Calculated properties

NiFeSi2 (space group Pmn21, orthorhombic) by PET-OMat-S (machine-learned potential) → cell volume per atom 11.9 Å^3/atom
LiInO2 (space group R-3m), -1.5% uniaxial strain along [0001] by LAK → strain energy 1.013 meV atom⁻¹, longitudinal stress in uniaxial tension (+) or compression (−) -1.836 GPa
ScMgRbN2 (space group P-4m2, tetragonal) by DFT (PBE) → cell volume per atom 20.5 Å^3/atom
ZrNbN2 (space group P4/mmm), -4.5% biaxial strain in the (001) plane by DFT (PBEsol) → strain component in the direction normal to (001) 1.775 %
Sn2SSe3, two-dimensional crystal by DFT (PBE) → mean NN distance 2.686 Å, geometric thickness (center to center of the outermost atoms) 3.325 Å, lattice parameter a 3.829 Å, b-axis length 13.24 Å, average distance from the Sn site to its 6 nearest neighbors 2.708 Å
wurtzite-stannite Cu2MgSiSe4, -3% uniaxial strain along [100] by DFT (r2SCAN) → maximum first-shell Mg–neighbour separation r_max 2.582 Å, mean transverse normal strain 0.967 %
AgH4GaO4 (space group P2/m) by HSE06@PBE → calculated VBM–CBM gap 2.65 eV
alpha-Sn by DFT (r2SCAN) → cell volume per atom 35.4 Å^3/atom; vs experimental value: volume = 34.19 Å³/atom (diffraction)
MnGeO3 (space group R3c, rhombohedral), -2.4% biaxial strain in the (0001) plane by rigid-ion Morse (force field) → cell volume per atom 9.7 Å^3/atom; vs experimental value: unstrained MnGeO3 (Pbca): volume = 12.07 Å³/atom (diffraction)
AlInCdO4 (space group Imma, orthorhombic), -2.4% biaxial strain in the (001) plane by DFT (PBE) (remark: doubtful) → directionally averaged hole effective mass (harmonic mean) 1.387 mₑ
Ti4HfN5 (space group Immm, orthorhombic), at 16 GPa by GFN1-xTB (tight binding) → cell volume per atom 8.8 Å^3/atom
Bi3P4, sheet by DFT-LDA → calculated VBM–CBM gap 0.00 eV
cotunnite-type SrH2 by DFT (PBEsol) → B0 41 GPa; vs experimental value: SrH2 (P63/mmc): bulk modulus = 42.4 GPa (extrapolated to zero pressure from above about 7 GPa, at room temperature, by x-ray diffraction under compression, on a powder)
GeSi3O8 (space group Immm, orthorhombic), at 6 GPa by rigid-ion Morse (force field) → cell volume per atom 8.5 Å^3/atom
Zr4GeAlC2 (space group P-6m2, hexagonal) by DFT (PBE) → average DOS within approximately ±0.2 eV of the Fermi level 0.371 states/eV per atom
Li2PdO2 (space group Immm), +3% biaxial strain in the (100) plane by B3LYP+D3(BJ) → calculated VBM–CBM gap 3.35 eV
Pb2SSe (space group P3m1, trigonal) by DFT (PBEsol) (remark: without LO-TO splitting) → highest-frequency Γ mode without LO–TO splitting 155 cm⁻¹
AlGaCu2O4 (space group P-3m1, trigonal), +3.6% biaxial strain in the (10-10) plane by DFT (PBEsol) → lattice parameter c 11.76 Å, density 5.477 g/cc, mean NN distance 1.916 Å, minimum distance from Ga to its nearest neighbors 1.967 Å, maximum first-shell Ga–neighbour separation r_max 2.021 Å, strain component in the direction normal to (10-10) -2.264 %
AlYO3 (space group Pnma, orthorhombic) by PBE0 → calculated VBM–CBM gap 8.19 eV
T2-V5B2Si, +2.4% uniaxial strain along [100], other dimensions held by DFT (r2SCAN) → mean NN distance 2.184 Å, minimum distance from Si to its nearest neighbors 2.469 Å, maximum first-shell Si–neighbour separation r_max 2.677 Å
Fe (space group I4/mmm, tetragonal), +1.2% uniaxial strain along [001] by MACE-MPA-0 (machine-learned potential) (remark: doubtful) → strain energy 0.356 meV atom⁻¹, longitudinal stress in uniaxial tension (+) or compression (−) 0.930 GPa
CoRuSi4 (space group R-3m, rhombohedral) by optB86b-vdW → cell volume per atom 13.9 Å^3/atom
Pb2Cs2Cl5Br (space group Cmmm, orthorhombic), +3% shear strain between [010] and [100] by DFT (PBEsol) → strain energy 0.312 meV atom⁻¹, shearing stress 0.095 GPa
Al7InN8 (space group Cm, monoclinic) by PBEsol+D3 → electron band mass 0.30 mₑ